Experimentally, unstrained CuSn (P63/mmc) has a volume of 19.33 Å³/atom (diffraction). LDA predicts that CuSn (space group P6/mmm, no. 191) ((0001) biaxial strain, ε = +1.2%) has a V/N of 18.3 Å³ per atom. Experimentally, unstrained CuAlS2 (I-42d) has a volume of 18.38 Å³/atom (diffraction). PET-OMat-S+D3(BJ) (machine-learned potential) predicts that chalcopyrite CuAlS2 (uniaxial strain ∥ [001]: +2%) has a V/N of 18.1 Å³ per atom. Measurements on unstrained PtS (P42/mmc) find a volume of 18.36 Å³/atom (diffraction). PBEsol gives PtS (space group P4_2/mmc, no. 131) ((001) biaxial strain, ε = -2%) a V/N of 17.9 Å³ per atom. CHGNet 0.3.0 (machine-learned potential) predicts that NaBaHfBiO6 (space group F-43m, no. 216) (uniaxial strain ∥ [110]: -1.5%) has a V/N of 14.8 Å³ per atom. LDA gives AlIn3Sb2As2 (space group Cmm2, no. 35) (at a pressure of 3 GPa) a V/N of 27.9 Å³ per atom. PBEsol predicts that ordered Ge0.5Si0.5O2 (space group P2_1, no. 4) (uniaxial strain ∥ [001]: +0.8%) has a V/N of 14.9 Å³ per atom. vdW-DF2 predicts that CuSbCl4 (space group P2/m, no. 10) has a V/N of 26.0 Å³ per atom. PBEsol predicts that Bi2GaInO6 (space group P-6m2, no. 187) has a V/N of 14.4 Å³ per atom. MACE-MPA-0 (machine-learned potential) predicts that Al2InGa3As6 (space group P31m, no. 157) ((0001) biaxial strain, ε = +1.6%) has a V/N of 25.2 Å³ per atom. PET-OMAD-S (machine-learned potential) gives Ti5MoIr6 (space group Pm) (+0.75% biaxial strain in the (010) plane) a V/N of 14.8 Å³ per atom. PBEsol predicts that Ti3Cu2Al2 (space group I4mm, no. 107) ((001) biaxial strain, ε = -1.5%) has a V/N of 14.4 Å³ per atom. WC predicts that HfTa2C3 (space group P-3m1, no. 164) has a V/N of 11.4 Å³ per atom. PET-OMat-S+D3(BJ) (machine-learned potential) predicts that SbTaCl8 (space group Cmmm) (at 2 GPa) has a V/N of 24.6 Å³ per atom. PBEsol gives PbSiS4 (space group I-4, no. 82) a V/N of 25.4 Å³ per atom. LDA predicts that W2SeTe3 (space group P3m1) has a V/N of 22.7 Å³ per atom. r2SCAN gives Sn4PbGeS6 (space group C2/m) a V/N of 24.7 Å³ per atom. rev-vdW-DF2 predicts that PbSnCO (space group P3m1) has a V/N of 19.2 Å³ per atom. Experimentally, HfO2 (P21/c) has a volume of 11.53 Å³/atom (diffraction). optB88-vdW gives anatase HfO2 a V/N of 13.9 Å³ per atom. PBE+D3(BJ) gives WSTe (space group P-6m2, no. 187) a V/N of 20.5 Å³ per atom. r2SCAN+rVV10 predicts that PbSnI4 (space group R-3m, no. 166) has a V/N of 41.6 Å³ per atom. MACE-MPA-0 (machine-learned potential) predicts that In5AlP6 (space group P-4m2, no. 115) (uniaxial strain ∥ [001]: -2.4%) has a V/N of 25.4 Å³ per atom. PBE gives Ti2Nb2Co5Ni (space group P4/mmm, no. 123) a V/N of 13.2 Å³ per atom. LDA gives ordered PbS0.5Se0.5 (space group R3m, no. 160) a V/N of 32.8 Å³ per atom. PBEsol gives ordered PdGe0.5Si0.5 (space group P2_1, no. 4) ((001) biaxial strain, ε = -1.2%) a V/N of 14.9 Å³ per atom.